* AgScSeTe (space group R3m): PET-OMat-S+D3(BJ) (machine-learned potential) (remark: without LO-TO splitting) highest optical phonon frequency at Γ 220 cm⁻¹
* Cu7PtAu (space group Imm2, orthorhombic), under biaxial strain of +1.6% in the (100) plane: r2SCAN average volume per atom 12.9 Å^3/atom
* RaSrCaFeO6 (space group F-43m, cubic): r2SCAN+rVV10 net magnetization 0.40 μB/atom
* BaB6 (space group Pm-3m): rSCAN calculated band-gap energy 0.00 eV
* HfCr4Al3 (space group P4/mmm): rVV10 C13 92.07 GPa, C33 201.8 GPa, C44 110.6 GPa, highest spin magnetic moment among all atomic sites 2.465 μ_B, E_MCA (positive: easy axis, negative: easy plane) 0.227 meV/atom, uniaxial magnetocrystalline anisotropy constant Ku (positive for easy axis) 2.443 MJ/m³
* In2B2N3P (space group R3m, rhombohedral): rev-vdW-DF2 (remark: doubtful: the average over energy may be far from the value at the Fermi level itself, and can even change the other way) near-Fermi-level density of states (DOS, window half-width ≈ 0.2 eV) 0.237 states/eV per atom
* carbon diselenide (space group P-3m1, trigonal): r2SCAN+rVV10 average volume per atom 16.8 Å^3/atom
* Cu2CoHfSe4 (space group I-42m, tetragonal): LDA near-Fermi-level density of states (DOS, window half-width ≈ 0.2 eV) 0.584 states/eV per atom, spin polarization P close to the Fermi level -97.39 %, highest spin magnetic moment among all atomic sites 2.105 μ_B
* Nb2WRe5 (space group Imm2, orthorhombic): r2SCAN near-Fermi-level density of states (DOS, window half-width ≈ 0.2 eV) 0.789 states/eV per atom
* Cs4RbAuO2S (space group P4/mmm, tetragonal): AM05 (remark: doubtful) hole eff. mass (directional harmonic avg.) 1.593 m_e
* LaFe4Al8 (space group I4/mmm, tetragonal), non-spin-polarized: r2SCAN average volume per atom 14.5 Å^3/atom
* CaBiTe2Br (space group C2/m, monoclinic): MACE-MPA-0 (machine-learned potential) average volume per atom 38.5 Å^3/atom
* LuIn2 (space group P6/mmm, hexagonal): PBEsol average volume per atom 23.5 Å^3/atom
* Nb5MoPt4 (space group P4/mmm, tetragonal): WC (remark: doubtful: it includes the strain energy of another functional's geometry) ΔEf -0.39 eV atom⁻¹
* C12H4I4O2S4 (space group P-1, triclinic): optPBE-vdW average volume per atom 17.7 Å^3/atom; vs experiment: volume = 17.76 Å³/atom (300 K, diffraction)
* Cu2InBi (space group Pmm2): r2SCAN ΔEf 0.28 eV atom⁻¹
* covellite copper monosulfide (space group P63/mmc, hexagonal): PBEsol average volume per atom 16.4 Å^3/atom; vs experiment: volume = 17.04 Å³/atom (diffraction)
* C10H8Cl2F2N2Pt (space group P-1, triclinic): HISS conduction-band effective mass 2.77 m_e
* Eu3Pt4Al4 (space group Cmcm): PBE+U average volume per atom 22.2 Å^3/atom
* AuInS2 (space group P42/m): PET-OMat-S (machine-learned potential) C44 2.86 GPa, ν (Hill average) 0.219, longitudinal wave velocity of the polycrystalline aggregate 1.535 km/s, isotropic aggregate VS 0.921 km/s, θD^el 93.04 K
* MgAl2Te4 (space group I422), at 4 GPa: PBEsol near-Fermi-level density of states (DOS, window half-width ≈ 0.2 eV) 0.089 states/eV per atom
* Cd2Hg2STe3 (space group P3m1, trigonal): PBEsol ΔEf -0.26 eV atom⁻¹
* Fr2KScCl6 (space group Fm-3m, cubic), constrained to the Fr2KAlCl6 lattice: r2SCAN median photon energy of the optical transitions 10.58 eV
* AuSnBi (space group R-3m): HSE06 (remark: doubtful: it includes the strain energy of another functional's geometry) ΔEf 0.04 eV atom⁻¹
* La2RhIn4Si2 (space group I4/mmm, tetragonal): PBEsol lowest ω_opt(Γ) (< 0 if imaginary) 61.35 cm⁻¹
* indium antimonide (space group Cmcm, orthorhombic), under biaxial strain of +1% in the (100) plane: r2SCAN longest In–X distance (X = first-shell neighbor) 4.004 Å, strain perpendicular to the (100) plane -0.475 %
* C12H12CrO6 (space group R3, rhombohedral): r2SCAN+D3(BJ) lowest ω_opt(Γ) (< 0 if imaginary) 67.60 cm⁻¹
* cadmium metaniobate (space group C2/m, monoclinic), under biaxial strain of -2.4% in the (001) plane: PBEsol energy at which optical absorption first reaches 10 per micrometre 4.178 eV, reflectance (589 nm) 15.70 %, 589 nm refractive index 2.313, extinction coefficient at 589 nm 0.000, 193 nm refractive index 1.916, extinction coefficient at 193 nm 1.371
* In2Te (space group Cmcm, orthorhombic), at 4 GPa: HLE17 near-Fermi-level density of states (DOS, window half-width ≈ 0.2 eV) 0.318 states/eV per atom
* Ta2Pt3 (space group Cmcm, orthorhombic): SOGGA average volume per atom 15.7 Å^3/atom
* double perovskite Ba2ZnMoO6: PBEsol ΔEf -2.41 eV atom⁻¹
* BaYMn4P4 (space group P4/mmm, tetragonal), at 1.5 GPa: LDA calculated band-gap energy 0.00 eV